First-principles data

With SevenNet-l3i5 (machine-learned potential), we obtain for rhombohedral SrCaScReO6 (space group R-3m) (superlattice, 2/2 stacking) a volume of 13.1 Å³ per atom.

Calculations on monoclinic PdNiGeSi (space group Pm) with MACE-MPA-0 (machine-learned potential) yield a shear modulus (Hill average) of 56.38 GPa and a Young's modulus (Hill average) of 148.8 GPa.

With DFT-LDA, we obtain for hexagonal ordered W0.5Mo0.5S2 (space group P-6m2) a volume of 17.1 Å³ per atom.

Calculations on Pd (space group Fm-3m) with LDA (VWN) (remark: doubtful) yield a density of states within about 0.4 eV of the Fermi level of 1.626 states/eV per atom.

Calculations on tetragonal BaPbSn2O6 (space group P4/mmm) with DFT (PBEsol) yield a formation energy of -1.90 eV per atom.

With DFT (PBEsol), we obtain for BaTiO3 (space group Amm2) a volume of 12.8 Å³ per atom. When BaTiO3 (Amm2) is measured, the volume is 12.87 Å³/atom (diffraction).

Calculations on a sheet of WS2 with rev-vdW-DF2 yield an ionization potential of 5.91 eV.

Calculations on GaAlP2 (space group R3m) with GFN1-xTB (tight binding) yield a volume of 21.9 Å³ per atom.

Calculations on tetragonal CaPbSn2F4I4 (space group P4mm) (superlattice, 1/1 stacking) with PBE0@PBE yield a theoretical band gap of 3.27 eV.

Calculations on orthorhombic TaVNbCN2 (space group Amm2) (superlattice, 2/2 stacking) with r2SCAN meta-GGA yield a density of 9.288 g/cm³, a mean distance to the nearest neighbour of 2.067 Å, a lattice constant a of 11.30 Å, a lattice constant b of 9.033 Å, a lattice constant c of 5.114 Å and a mean distance from Ta to its 6 nearest neighbours of 2.164 Å.

With Stillinger-Weber (force field), we obtain for trigonal ordered Cd0.75Hg0.25Se0.25S0.25Te0.5 (space group P3m1) (superlattice, 1/1 stacking) an elastic constant C44 of 21.56 GPa, a highest zone-centre vibration of the computed cell of 343.6 cm⁻¹, a Poisson's ratio (Hill average) of 0.293, a longitudinal speed of sound in a polycrystal of 3.532 km/s, a transverse speed of sound in a polycrystal of 1.911 km/s and an elastic Debye temperature of 204.6 K.

With PET-OMat-S (machine-learned potential), we obtain for trigonal Ni3SeS (space group P3) (superlattice, 3/3 stacking) a shear modulus (Hill average) of 45.56 GPa, a Young's modulus (Hill average) of 120.9 GPa, a Poisson's ratio (Hill average) of 0.327, a longitudinal speed of sound in a polycrystal of 5.148 km/s, a transverse speed of sound in a polycrystal of 2.612 km/s and an elastic Debye temperature of 359.2 K.

With PET-OMat-S+D3(BJ) (machine-learned potential), we obtain for trigonal ordered Cd0.25Mg0.25Zn0.5Se (space group P3m1) a shear modulus (Hill average) of 19.18 GPa, a Young's modulus (Hill average) of 51.52 GPa, an elastic constant C11 of 80.64 GPa, an elastic constant C12 of 43.60 GPa, an elastic constant C13 of 36.98 GPa and an elastic constant C33 of 97.16 GPa.

Calculations on Mg2CdAsP (space group P-4m2) (2 + 2 superlattice) with DFT (PBEsol) yield a formation energy of -0.36 eV per atom.

Calculations on a free-standing 2D crystal of ordered In0.5Ga0.5S with PBE+D3(BJ) (remark: doubtful) yield an electron affinity of 4.24 eV.

Calculations on trigonal PtNiCu (space group P3m1) with EAM (force field) yield a shear modulus (Hill average) of 51.23 GPa, a Young's modulus (Hill average) of 139.3 GPa, an elastic constant C11 of 259.5 GPa, an elastic constant C12 of 139.7 GPa, an elastic constant C13 of 109.5 GPa and an elastic constant C33 of 251.1 GPa.

Calculations on orthorhombic ordered Mo0.5W0.5GeSi (space group Cmm2) (superlattice, 2/2 stacking) with DFT (PBE) yield a volume of 14.5 Å³ per atom.

Calculations on a sheet of CrPCl (two layers, parallel, P over Cl) with vdW-DF-C09 yield a largest spin moment on one atom of 2.443 μB.

Calculations on rhombohedral ordered Hf1.5Zr1.5CN (space group R32) (superlattice, 1/1 stacking) with DFT-LDA yield a theoretical band gap of 0.00 eV.

Calculations on trigonal ordered MnSb0.5As0.5 (space group P-3m1) (superlattice, 2/2 stacking) with DFT (PBEsol) yield a density of states within about 0.4 eV of the Fermi level of 0.811 states/eV per atom, a spin polarisation near the Fermi level of -32.29 % and a largest spin moment on one atom of 2.645 μB.

With rev-vdW-DF2, we obtain for a free-standing 2D crystal of cadmium(II) chloride (bilayer, parallel stacking, Cl over Cl) an ionization potential of 8.12 eV.

Calculations on LuAuSn (space group P63mc) with PET-OMAD-S (machine-learned potential) yield a formation energy of -0.77 eV per atom.

With MACE-MPA-0 (machine-learned potential), we obtain for rhombohedral K2SeBr3Cl3 (space group R-3m) (superlattice, 2/2 stacking) a formation energy of -1.14 eV per atom.

Calculations on monoclinic ordered In0.5Al0.25Ga0.25N (space group Pm) (superlattice, 2/2 stacking) with PET-OMat-S (machine-learned potential) yield a volume of 13.4 Å³ per atom.

Calculations on cubic cesium lead trifluoride with DFT (PBEsol) yield a lattice constant a of 4.809 Å, a density of 5.928 g/cm³, a mean distance to the nearest neighbour of 2.604 Å and a mean distance from Pb to its 6 nearest neighbours of 2.405 Å. Experimentally, it has a = 4.8 Å and a density of 6 g/cm³.

Calculations on a free-standing 2D crystal of gallium(II) sulfide (bilayer, parallel stacking, S over S) with SCAN yield an ionization potential of 6.30 eV.

With DFT (PBEsol), we obtain for cubic metallic rhodium (space group Fm-3m) a volume of 13.5 Å³ per atom. Measurements on it find a volume of 13.75 Å³/atom (diffraction).

Calculations on tetragonal Cu2In5Sn (space group P4mm) with BLYP yield a volume of 25.9 Å³ per atom.

Calculations on trigonal ordered ZnSe0.5S0.5 (space group P3m1) (superlattice, 4/4 stacking) with DFT (PBEsol) yield a hole mass (harmonic mean over directions) of 0.352 m_e.

With DFT-LDA, we obtain for wurtzite gallium antimonide a theoretical band gap of 0.00 eV. As measured, GaSb (P63mc) has a band gap of 0.84 eV (nanostructure, monochromated valence EELS onset).

With PBE+D3(BJ), we obtain for a free-standing 2D crystal of WSeTe (bilayer, one layer rotated by 180°, Se at the hollow site) (remark: doubtful) an electron affinity of 3.16 eV.

Calculations on rhombohedral HfSnH4 (space group R-3m) with PET-MAD-S 1.6 (machine-learned potential) yield a formation energy of 0.06 eV per atom.